PBEsol+U gives cubic F$_6$K$_2$MnV in Fm-3m an electron effective mass of 0.53 m0.

When CuO (C2/c) is measured, the volume is 10.11 Å³/atom (diffraction). DFT (PBEsol) predicts that tetragonal CuO in P4$_2$/mmc has a cell volume per atom of 10.7 A^3/atom.

revTPSS predicts that orthorhombic AlIn$_2$N$_4$Sc in Cmmm has a computed band gap of 0.99 eV.

DFT (PBEsol) gives tetragonal Al$_4$AsO$_3$ in I4/mmm a cell volume per atom of 13.2 A^3/atom.